At the r2SCAN meta-GGA level, tetragonal AlN2Ti (space group P4/mmm) shows a volume of 9 Å3/atom.
According to RPBE, tetragonal FeMnNi2 (space group P4/mmm) has a volume of 12 Å3/atom.
According to DFT (PBEsol), tetragonal ditungsten boride (space group I4/mcm) has a volume of 12 Å3/atom. Measurements on W2B (I4/mcm) find a volume of 12.26 Å³/atom (diffraction).
According to DFT (PBEsol), trigonal HgMnSSe (space group P3m1) (under an applied pressure of 2 GPa) has a volume of 24 Å3/atom.